First-principles data

ordered CaSe0.8Te0.2 [I4/m] by HSE06 → calculated energy gap 2.8 eV
InBN2 [P-4m2], +3% uniaxial strain along [001], other dimensions held by HSE06 → calculated energy gap 1.7 eV
ordered Ga0.8Al0.2As [Imm2] by rVV10 → calculated energy gap 0.5 eV; vs measured: Ga0.8Al0.2As (alloy, F-43m): band gap = 1.7 eV (film, host layers of quantum well solar cell)
SiO2 [P-3m1] by LDA → calculated energy gap 6.3 eV; vs measured: SiO2 (hexagonal, P3121): band gap = 8.9 eV (direct)
CaZrBi2 [R-3m] by r2SCAN+SOC → calculated energy gap 0.0 eV
CaReF6 (calcium rhenium fluoride) [R-3], +2% (11-20) biaxial strain by LDA → calculated energy gap 1.0 eV
Br2 Fr1 K2 O1 Rb1 [I4mm] by rMS-RPBEl → calculated energy gap 1.6 eV
Zr-Sn compound Zr3Sn [Pmmn] by HSEsol → calculated energy gap 0.0 eV; vs measured: Zr3Sn (A15, Pm-3n): band gap = 0 eV (a metal, no gap)
2H-WS2 [P63/mmc], +1.2% shear strain between [0001] and [11-20] by GFN1-xTB (tight binding) (remark: doubtful: it relaxed to a cell whose proportions differ from the given one's by over 8%) → calculated energy gap 1.8 eV; vs measured: unstrained WS2 (2H, P63/mmc): band gap = 1.35 eV
Ti-Pt-Al compound TiPtAl [P6_3/mmc], uniaxial [11-20] strain of +2.4% by rev-vdW-DF2 → calculated energy gap 0.0 eV
YTlSe2 (yttrium thallium selenide) [P6_3/mmc], +1% (0001) biaxial strain by TASK → calculated energy gap 2.5 eV
HgBeZn2S2Se2 [P2], +4.5% shear strain between [001] and [010] by PBEsol → calculated energy gap 1.1 eV